Mg4GaSn3 [P4/mmm, #123], neutral V_Sn (site 1 of 2), 32-atom simulation cell / HSE06 (remark: doubtful) / DOS within ~0.4 eV of EF 0.376 states/eV per atom
Ca3N2 [C2/m, #12], (001) facet, thickness t = 15.1 Å / HSE06 / EA 2.6 eV
Mo3VS3Te5 [P1, #1], neutral v_Te (site 4 of 5), 24-atom simulation cell, with respect to the elemental phases / SevenNet-0 (machine-learned potential) (remark: doubtful: it includes the strain energy of another functional's geometry) / formation energy E_f 1.8 eV
Ta2Pd9Zn [P4/mmm, #123], neutral V_Ta, 24-atom simulation cell / r²SCAN+SOC / DOS within ~0.4 eV of EF 0.613 states/eV per atom
sphalerite ZnSe, Sn_Se, 1 in every 16 substituted / vdW-DF-cx / calculated energy gap between occupied and unoccupied states 0.000 eV
Rb2ThCl2I4 [C2/m, #12], neutral V_I, 36-atom simulation cell / TM / calculated width of the largest electronic gap close to EF 2.957 eV / calculated energy gap between occupied and unoccupied states 0.326 eV
double perovskite Cs2NaFeCl6, neutral V_Cl, 30-atom simulation cell / DD-r²SCANH (remark: doubtful) / calculated width of the largest electronic gap close to EF 1.498 eV [measured: Cs2NaFeCl6 (Fm-3m): optical gap 2.1 eV (roughly, at room temperature, by optical absorption and photoluminescence, on a single crystal)]
MgNi [P6_3/mmc, #194], (10-10) facet, thickness t = 4.3 Å / HSE06 / calculated electronic band gap 0.0 eV
In2Al5P3As4 [R3m, #160], Si_P (next to 4 Al), 1 in every 9 substituted / PBEsol (remark: doubtful: it relaxed to a cell whose proportions differ from the given one's by over 8%) / net spin magnetic moment per cell 0.961 μ_B / highest spin magnetic moment among all atomic sites 0.132 μ_B
La2RhSi3 [P6/mmm, #191], Al_Si, 1 in every 12 substituted / r²SCAN+SOC (remark: doubtful: it includes the strain energy of another functional's geometry) / energy of substitution 0.8 eV
SnGe10Si [P3m1, #156], neutral V_Ge (site 9 of 10), 48-atom simulation cell, with respect to the elemental phases / PET-OMat-S (machine-learned potential) / formation energy E_f 2.3 eV
A15 V3Ge [Pm-3n, #223], Cr_Ge, 12.5% Cr doping / PBEsol / DOS within ~0.4 eV of EF 1.165 states/eV per atom
Ag8Cu [R-3, #148] / HSE06 / calculated electronic band gap 0.0 eV
Ba3CaSe4 [Cmmm, #65], I_Se (next to 5 Ba and 1 Ca), 1 in every 16 substituted / r²SCAN / length of lattice vector a 9.206 Å / b lattice parameter 12.99 Å / c lattice constant 4.597 Å / mean dopant-site bond length (CN = 6) 3.432 Å / relative change in volume per atom 0.820 %
Ca2VN3 [Cmc2_1, #36] / HISS / calculated width of the largest electronic gap close to EF 3.465 eV / calculated energy gap between occupied and unoccupied states 3.465 eV
La8P3NS3 [R-3m, #166] / r²SCAN / DOS within ~0.4 eV of EF 0.597 states/eV per atom
hexagonal GaTe / LDA / calculated energy gap between occupied and unoccupied states 0.165 eV / calculated width of the largest electronic gap close to EF 0.215 eV [measured: GaTe (P63/mmc): smallest direct gap 1.45 eV (film, optical transmission)]
Ti4AlC2S [P-6m2, #187] / PBEsol / DOS within ~0.4 eV of EF 0.335 states/eV per atom
Zn2SnO4 [Cmmm, #65] / r²SCAN / calculated direct gap Eg,dir 1.408 eV
Ru7CuAl6 [P4/mmm, #123], Cd_Al (site 1 of 3), 8.33% Cd doping / LDA / DOS within ~0.4 eV of EF 0.932 states/eV per atom
Cs2P3 [Fmmm] / PET-OMat-S (machine-learned potential) / formation energy -0.5 eV/atom
ZrNi2Si2 [I4/mmm], Hf substituting for Zr, 1 in 5 / PBEsol / energy of substitution 0.3 eV
Sr2Au6AgZn [C2/m, #12], neutral V_Au (site 2 of 2), 30-atom simulation cell, with respect to the elemental phases / BLYP (remark: doubtful: it includes the strain energy of another functional's geometry) / formation energy E_f 0.4 eV
Hf2Zr3Al [Amm2] / r²SCAN / formation energy -0.1 eV/atom
MgWSe4 [P2/c, #13] / r²SCAN / DOS within ~0.4 eV of EF 0.217 states/eV per atom
In2Te [P-3m1], neutral In interstitial, 54-atom cell, In-rich / r²SCAN+SOC (remark: doubtful: it includes the strain energy of another functional's geometry) / formation energy E_f 1.1 eV
Hf2TiSe2Te4 [C2/m, #12], free-standing 2D crystal, N = 2 layers / LDA / WF 5.2 eV
Hf4S7Se [Cm, #8], free-standing 2D crystal, 1 layer thick / HSE06+D3(BJ) (remark: doubtful: it includes the strain energy of another functional's geometry) / formation energy -1.7 eV/atom
MnFe2Ga [Immm, #71], (010) facet, thickness t = 10.0 Å / PBEsol / E_surf 2.3 J m-2
Hf2Pt9Ga [P4/mmm, #123], neutral V_Pt (site 2 of 4), 24-atom simulation cell, with respect to the elemental phases / PBEsol / formation energy E_f 2.2 eV
HfV3In2C2 [P3m1, #156], (11-20) facet, thickness t = 4.6 Å / PET-MAD-S 1.6 (machine-learned potential) / E_surf 2.2 J m-2
RuCoPbO6 [P312, #149], (11-20) facet, thickness t = 7.6 Å / r²SCAN (remark: doubtful) / magnetization M 0.2 μB/atom